{"formula": "monoclinic yttrium niobate", "sg": "P2_1", "xc": "GGA-PBEsol", "calculated smallest direct gap [eV]": 2.896, "observed": "YNbO4 (monoclinic fergusonite, C2/c): band gap = 4.56 eV (powder, 300 K, diffuse reflectance)"}
{"formula": "NiAl3", "sg": "Pnma", "case": "(010) surface, 11.0 Å film", "xc": "optB88-vdW", "remark": "doubtful: it includes the strain energy of another functional's geometry", "E_surf [J/m^2]": 1.6}
{"formula": "B3 zinc oxide(110) surface", "case": "4.8 Å thick film", "xc": "GGA-PBEsol", "mean nearest-neighbour distance [Å]": 1.890, "geometric slab thickness excluding atomic radii [Å]": 3.248, "separation of the closest pair of atoms [Å]": 1.853}
{"formula": "monoclinic ordered Mg3Ga0.5Al1.5O6", "sg": "Cm", "xc": "MACE-MPA-0 (machine-learned potential)", "cell volume per atom [Å³ per atom]": 11}
{"formula": "t-hafnium oxide(100) surface", "case": "8.9 Å thick film", "xc": "LDA", "E_vac − E_CBM [eV]": 2.3, "observed": "HfO2 (phase not stated): electron affinity = 2.7 eV"}
{"formula": "B2 RuTi(110) surface", "sg": "Pm-3m", "case": "13.1 Å thick film", "xc": "GGA-PBEsol", "work function φ [eV]": 4.5}
{"formula": "trigonal Hf5 N6 Ti1", "sg": "P-3m1", "xc": "RPBE", "density of states N(E) averaged over approximately E_F ± 0.4 eV [states/eV per atom]": 0.334, "VRH shear modulus G [GPa]": 151.7, "VRH Young's modulus [GPa]": 377.6, "elastic stiffness constant C11 [GPa]": 435.9, "elastic stiffness constant C12 [GPa]": 133.8, "elastic stiffness constant C13 [GPa]": 167.6}
{"formula": "rhombohedral yttrium orthoaluminate(11-20) surface", "sg": "R-3c", "case": "5.3 Å thick film", "xc": "PBE0@PBE", "ionisation energy [eV]": 7.9}
{"formula": "monoclinic Ge2 Ni1 Pt1(010) surface", "sg": "P2_1/m", "case": "3.6 Å thick film", "xc": "GGA-PBEsol", "work function φ [eV]": 4.9}
{"formula": "cubic sodium telluride(111) surface", "sg": "Fm-3m", "case": "16.4 Å thick film", "xc": "MACE-MPA-0 (machine-learned potential)", "E_surf [J/m^2]": 0.2}
{"formula": "monoclinic ordered BiSbSe0.5Te2.5", "sg": "Cm", "case": "neutral Se on the Bi site (site 2 of 2), periodic cell with 30 atoms", "xc": "r²SCAN+D3(BJ)", "mean outward relaxation of the nearest neighbours around the defect [Å]": -0.088, "largest atomic shift in the host crystal [Å]": 0.272}
{"formula": "orthorhombic Ag2 Cu1 Sn1", "sg": "Pmn2_1", "xc": "GGA-PBEsol", "lattice parameter a [Å]": 4.604, "b [Å]": 4.976, "unit cell dimension c [Å]": 5.858, "mass per unit volume [g cm⁻³]": 9.848, "mean nearest-neighbour distance [Å]": 2.805, "separation of the closest pair of atoms [Å]": 2.797}